Computed values

| formula | symmetry | case | method | remark | computed band gap Eg [eV] | observed |
|---|---|---|---|---|---|---|
| SiGe2S6 | #5 | - | PBE0 | - | 3.4 | - |
| AgP2BiSe6 | R-3 | - | GLLB-SC | - | 2.2 | band gap 1.4 eV (powder, 295 K, diffuse reflectance) |
| Ir4C | #221 | - | DFT (LDA) | - | 0.0 | - |
| phenacite-type Ge3N4 | - | - | PBE+D3 | - | 1.9 | - |
| Ag2HN | #160 | - | DFT-HSE06 | - | 0.0 | - |
| GeTi3O8 | R3m | - | DFT-HSE06 | - | 5.1 | - |
| Zr2IrAuSn2 | #160 | (11-20)-oriented surface, 6.8 Å film | DFT (LDA) | - | 0.0 | - |
| ordered Si0.5Sn0.5 | #156 | (11-20)-oriented surface, 4.2 Å film, hydrogen-capped | DFT-PBEsol | - | 1.9 | - |
| cubic GaAs | - | (110)-oriented surface, 16.3 Å film | HSE06@PBE | - | 1.3 | bulk GaAs (F-43m): band gap 1.42 eV (298 K, direct) |
| PbSnSb2 | #187 | (11-20)-oriented surface, 5.1 Å film | DFT (LDA) | - | 0.0 | - |
| Mg2ZnSi3N6 | #8 | (010)-oriented surface, 4.6 Å film | PW91 | - | 1.1 | - |
| Sc2PtLi | #225 | - | DFT-PBE | - | 0.0 | - |
| InGaAl4P4As2 | #5 | - | DFT-r2SCAN | - | 1.8 | - |
| Ba3P4 | #43 | - | DFT-PBE | - | 0.5 | - |
| GeSiO4 | C2 | (100) surface, 4.2 Å film | HSE06@PBE | - | 6.1 | - |
| TiSi | Cmmm | (010) surface, 10.3 Å film | WC | - | 0.0 | bulk TiSi (Pnma): band gap 0 eV (metallic, no gap) |
| wurtzite AlP | - | (11-20)-oriented surface, 9.7 Å film | DFT-r2SCAN | - | 2.3 | bulk AlP (F-43m): band gap 2.5 eV |
| beta-MoSi2 | #180 | (11-20)-oriented surface, 6.1 Å film | DFT-HSE06 | - | 0.0 | - |
| HfPt2Se5Te | #8 | (010)-oriented surface, 7.5 Å film | DFT-PBEsol | doubtful: the gap is so narrow that the bands may be crossed or inverted | 0.1 | - |
| Ag3Zn | #12 | - | DFT (LDA) | - | 0.0 | - |
| CeZnSbO | #129 | (100)-oriented surface, 6.1 Å film | DFT-PBEsol | - | 0.0 | - |
| Cd2AlGa3S8 | #5 | - | HSE06@PBE | - | 3.3 | - |
| NbMoB4 | #191 | (11-20)-oriented surface, 7.7 Å film | DFT-PBE | - | 0.0 | - |
| Li4AgCl5 | #139 | - | DFT-HSE06 | - | 3.3 | - |
| Gd3InN | Pm-3m | - | DFT-PBEsol | - | 0.0 | - |
| Cs2SiP2 | #72 | - | DFT-PBE | - | 1.3 | - |
| ZrTiO4 | P2/c | (001) surface, 7.6 Å film | PBE+U | - | 2.5 | bulk ZrTiO4 (alloy, Pbcn): band gap 3.65 eV (diffuse reflectance at room temperature) |
| 2H-WTe2 | P63/mmc | sheet, 3 layers | HSE06@PBE | - | 1.4 | WTe2 (Pmn21): band gap 0.07 eV (nanostructure, 1 layer, micro-focus laser ARPES at 30-40 K) |
| ordered Hf0.5Zr0.5O2 | #59 | (100)-oriented surface, 7.1 Å film | DFT-PBE | - | 3.7 | - |
| ordered Hg0.2Zn0.8S | #160 | (11-20)-oriented surface, 3.8 Å film | DFT-PBEsol | - | 2.3 | - |
| cubic BaSnO3 | Pm-3m | - | DFT-r2SCAN | - | 1.6 | band gap 2.99 eV (cubic perovskite, single crystal, 300 K, optical absorption) |
| hexagonal close-packed Pd | - | (0001)-oriented surface, 13.9 Å film | DFT-PBEsol | - | 0.0 | bulk Pd (phase not stated): band gap 0 eV (a metal, no gap) |